{"compound": "CSe2", "space_group": "P42/mnm, #136", "system": "at 1.5 GPa", "method": "HSE06+D3", "calculated smallest valence-to-conduction band gap at the same k-point [eV]": 2.682}
{"compound": "tetragonal Ru2Si3", "space_group": "P-4c2, #116", "method": "HSE", "calculated smallest valence-to-conduction band gap at the same k-point [eV]": 0.893, "experiment": "band gap 0.44 eV (tetragonal, high-temperature phase, above 1200 K, high-temperature resistivity)"}
{"compound": "SnC9Si2", "space_group": "P-4m2, #115", "system": "+3.6% uniaxial strain along [110]", "method": "r²SCAN-L", "remark": "doubtful: the gap is so narrow that the bands may be crossed or inverted", "calculated smallest valence-to-conduction band gap at the same k-point [eV]": 0.175}
{"compound": "H3CdSCl3", "space_group": "Pm", "method": "HSE06+D3(BJ)", "calculated smallest valence-to-conduction band gap at the same k-point [eV]": 3.704}
{"compound": "pyrochlore La2Zr2O7", "system": "+1% biaxial strain in the (001) plane", "method": "HISS", "calculated smallest valence-to-conduction band gap at the same k-point [eV]": 6.409}
{"compound": "La4PdO7 (lanthanum palladium oxide)", "space_group": "C2/m, #12", "method": "HSE", "calculated smallest valence-to-conduction band gap at the same k-point [eV]": 2.588}
{"compound": "HfSnO4", "space_group": "Pm", "method": "HSE", "remark": "doubtful: the cells may differ in a second way, such as a distortion that only some of them made, so their differences needn't come from the stated change", "calculated smallest valence-to-conduction band gap at the same k-point [eV]": 3.901, "hole effective mass (harmonic mean over directions) [m₀]": 1.292}
{"compound": "K2LiMoO3F3", "space_group": "R3", "method": "optB88-vdW", "calculated smallest valence-to-conduction band gap at the same k-point [eV]": 4.049}
{"compound": "BaHgAsF", "space_group": "P4/nmm, #129", "system": "at 1.5 GPa", "method": "HSE", "calculated smallest valence-to-conduction band gap at the same k-point [eV]": 0.271}
{"compound": "CsFeI3 (cesium iron iodide)", "space_group": "P63/mmc, #194", "system": "spins alternating (0001) planes", "method": "HISS", "calculated smallest valence-to-conduction band gap at the same k-point [eV]": 4.131, "highest spin magnetic moment among all atomic sites [μ_B]": 3.732}
{"compound": "LaY5Sc2O12 (lanthanum yttrium scandium oxide)", "space_group": "P1, #1", "method": "HSE", "calculated smallest valence-to-conduction band gap at the same k-point [eV]": 6.066, "median photon energy hν for optical transitions [eV]": 10.32}
{"compound": "cubic HfO2", "space_group": "Fm-3m, #225", "method": "HSEsol", "calculated smallest valence-to-conduction band gap at the same k-point [eV]": 5.348, "experiment": "HfO2 (monoclinic, P21/c): smallest direct gap 5.61 eV (powder, 300 K, diffuse reflectance)"}
{"compound": "B2Al2NP3", "space_group": "P3m1, #156", "method": "HSE12s", "calculated smallest valence-to-conduction band gap at the same k-point [eV]": 0.440}
{"compound": "Cd5ZnS3Se3", "space_group": "P3m1, #156", "system": "-1.5% biaxial strain in the (10-10) plane", "method": "TPSS", "calculated smallest valence-to-conduction band gap at the same k-point [eV]": 0.895}
{"compound": "NaLiZnO2 (sodium lithium zinc oxide)", "space_group": "P3m1, #156", "system": "-3.6% uniaxial strain along [0001]", "method": "HSE", "calculated smallest valence-to-conduction band gap at the same k-point [eV]": 3.439, "hole effective mass (harmonic mean over directions) [m₀]": 1.134, "E(ε) − E(0) [meV per atom]": 5.275, "axial stress under uniaxial loading (tensile positive) [GPa]": -4.083}
{"compound": "Na3TaF8 (sodium tantalum fluoride)", "space_group": "C2/c, #15", "system": "at 4 GPa", "method": "GGA-PBEsol", "calculated smallest valence-to-conduction band gap at the same k-point [eV]": 5.244}
{"compound": "C5H7N3O3", "space_group": "P21/c", "system": "at 6 GPa", "method": "DD-RSH-CAM", "calculated smallest valence-to-conduction band gap at the same k-point [eV]": 4.558}
{"compound": "CdZn2O3 (cadmium zinc oxide)", "space_group": "P3m1, #156", "method": "HSE", "calculated smallest valence-to-conduction band gap at the same k-point [eV]": 1.251}
{"compound": "ZnLuAlTe4 (zinc lutetium aluminum telluride)", "space_group": "I-4, #82", "method": "HSE", "calculated smallest valence-to-conduction band gap at the same k-point [eV]": 2.926, "hole effective mass (harmonic mean over directions) [m₀]": 1.497}
{"compound": "In3AsS3", "space_group": "Cm, #8", "system": "-0.75% biaxial strain in the (010) plane", "method": "vdW-DF-cx", "calculated smallest valence-to-conduction band gap at the same k-point [eV]": 0.400}
{"compound": "CaAu2GeS2Se2", "space_group": "C2, #5", "system": "+2.4% biaxial strain in the (100) plane", "method": "HSE06+D3", "calculated smallest valence-to-conduction band gap at the same k-point [eV]": 2.017, "hole effective mass (harmonic mean over directions) [m₀]": 0.579, "E(ε) − E(0) [meV per atom]": 4.354, "⟨σ∥⟩ (tension positive) [GPa]": 1.197}
{"compound": "IrN2 (iridium nitride)", "space_group": "P21/c, #14", "system": "-1.5% biaxial strain in the (100) plane", "method": "HSEsol", "calculated smallest valence-to-conduction band gap at the same k-point [eV]": 1.786}
{"compound": "ordered PbSe0.8Te0.2", "space_group": "P3m1, #156", "method": "GW (G0W0@r²SCAN)", "calculated smallest valence-to-conduction band gap at the same k-point [eV]": 1.176}
{"compound": "Ba4SbI5", "space_group": "Immm, #71", "system": "on the lattice of Ba4AsI5", "method": "DFT-LDA", "calculated smallest valence-to-conduction band gap at the same k-point [eV]": 1.448}